crystal, space group, case, theory, remark, result, observed
B3 BeTe, -, -, DFT-PBEsol, -, atomic volume 22.0 Å³ per atom, -
Zr4Al2CN, "P-3m1, trigonal", -, DFT-PBE, -, mean density of states in a window of roughly ±0.4 eV centred on E_F 0.377 states/eV per atom, -
LiRhAl2, "Fm-3m, cubic", "(110)-oriented surface, 6.4-Å-thick slab", DFT-r2SCAN, -, work function Φ 4.24 eV, -
NbSi3C4, "P3m1, trigonal", "N-for-C substitution (site 2 of 4), 1 in every 16 substituted", PET-OMAD-S (machine-learned potential), -, substitutional energy -2.25 eV, -
InTe, -, "Sb-for-Te substitution in a sheet, 1 in every 18 substituted", DFT-r2SCAN, -, cell spin magnetic moment 1 μ_B; maximum atom-resolved spin moment 0.208 μ_B, -
CuO, P42/mmc, "N substituting for O, 25% N", DFT-r2SCAN, -, lattice parameter a 2.891 Å; unit cell dimension c 5.096 Å; average bond length at the dopant site (4 nearest neighbors) 1.897 Å; relative change in mean atomic volume -1.360 %, -
Na6PbO5, "I4mm, tetragonal", -, DFT-PBE, -, atomic volume 14.3 Å³ per atom, volume = 13.72 Å³/atom (diffraction)
Al2B4P5N, "Cm, monoclinic", -, PET-MAD-S 1.6 (machine-learned potential), -, longitudinal sound velocity v_l (polycrystalline) 10.30 km/s; S-wave velocity of the polycrystalline material 6.278 km/s; elastic Debye temperature θ_D 882.7 K, -
α-quartz SiO2, P3221, -, MACE-MPA-0+D3(BJ) (machine-learned potential), -, atomic volume 12.6 Å³ per atom, volume = 12.58 Å³/atom (diffraction)
PdSe2, "Pa-3, cubic", "(001)-oriented surface, 12.4-Å-thick slab", DFT-PBEsol, doubtful, mean density of states in a window of roughly ±0.2 eV centred on E_F 0.497 states/eV per atom, -
B3 AlAs, -, "(110)-oriented surface, 6.1-Å-thick slab", DFT-PBE, -, ionisation energy 5.36 eV, AlAs (F-43m): ionisation energy = 6 eV
rock-salt TaC, -, -, DFT-PBEsol, -, lattice parameter a 4.439 Å, a = 4.445 Å (X-ray diffraction)
diamond (C), -, "(111)-oriented surface, film thickness: 12.3 Å, termination: H", DFT-PBEsol, -, surface energy referenced to the bulk and molecular H2 -0.946 J/m2, -
Zr3C2N, Immm, -, DFT-PBE, -, atomic volume 12.8 Å³ per atom, -
Zr2CN, R-3m, "(11-20) surface, 8.2 Å film", DFT-r2SCAN, -, mean density of states in a window of roughly ±0.2 eV centred on E_F 0.249 states/eV per atom, -
YTaO4, "C2/m, monoclinic", "Hf-for-Ta substitution, x_Hf = 16.7%", DFT-PBE, -, lattice parameter a 13.61 Å; cell parameter along the b axis 4.018 Å; unit cell dimension c 7.179 Å; average bond length at the dopant site (6 nearest neighbors) 2.089 Å; relative change in mean atomic volume 1.018 %, -
MgCr2O4, "I41/amd, tetragonal", -, DFT-PBEsol, -, maximum atom-resolved spin moment 2.312 μ_B, "ordered moment = 1.94 μB (for Cr, neutron diffraction)"
PtNiGeSi, "P4mm, tetragonal", -, DFT (LDA), -, mean density of states in a window of roughly ±0.2 eV centred on E_F 0.272 states/eV per atom; average Fermi velocity 6.061 10⁵ m/s, -
ordered AlP0.25As0.75, "Cm, monoclinic", -, DFT-PBE, without LO-TO splitting, maximum zone-center phonon frequency (no LO-TO splitting) 402 1/cm, -
WRu3O8, "Pmmm, orthorhombic", "neutral Ru vacancy (site 1 of 3), simulation box of 24 atoms", DFT-r2SCAN, -, mean density of states in a window of roughly ±0.4 eV centred on E_F 0.538 states/eV per atom, -
TaP, "P-6m2, hexagonal", "(11-20)-oriented surface, 8.2-Å-thick slab", DFT-PBEsol, doubtful, mean density of states in a window of roughly ±0.2 eV centred on E_F 0.483 states/eV per atom, -
ordered Ge0.25Sn0.5Si0.25O2, "P3, trigonal", -, DFT-PBE, doubtful: the cell and its end members may not have kept one structure, mixing energy relative to GeSi3O8 and GeSn3O8 in the P3 structure 0.941 meV per atom, -
TaW, "Cmmm, orthorhombic", "(010)-oriented surface, 11.6-Å-thick slab", vdW-DF-cx, -, work function Φ 4.45 eV, -
B3AlP4, "P-4m2, tetragonal", -, DFT-HSE06, -, calculated max. energy gap near E_F 1.182 eV; calculated HOMO-LUMO gap 1.182 eV, -
Sb2O2BrI, P4mm, "sheet, 2 layers", PBE+D3(BJ), -, calculated bandgap energy 1.07 eV, -
HfPtGe2, "Pmn21, orthorhombic", "(100)-oriented surface, 7.6-Å-thick slab", BLYP, -, work function Φ 4.06 eV, -
Be3LaYAs4, P-6m2, -, WC, doubtful, highest Γ-point phonon frequency of the simulation cell 733.8 1/cm, -
CsRbSCl6, "F-43m, cubic", "Se-for-S substitution, 1 in every 4 substituted", DFT-PBEsol, -, lattice parameter a 10.04 Å; average bond length at the dopant site (6 nearest neighbors) 2.407 Å; relative change in mean atomic volume 0.809 %, -
YSc2InN4, I4/mmm, -, PET-OMAD-S (machine-learned potential), -, VRH shear modulus G 116.7 GPa; modulus of elasticity (Hill average) 288.6 GPa; c11 333.0 GPa; c12 91.00 GPa; c13 114.9 GPa; c33 337.9 GPa, -
MnP-type PdGe, Pnma, "(010) surface, 8.9 Å film", DFT-PBE, -, work function Φ 4.55 eV, -
LuScGe2O7, C2, -, MACE-MPA-0 (machine-learned potential), -, elastic Debye temperature θ_D 433.5 K, -
GaLu3O6, "R3, rhombohedral", -, DFT-PBEsol, doubtful, calculated bandgap energy 4.12 eV, -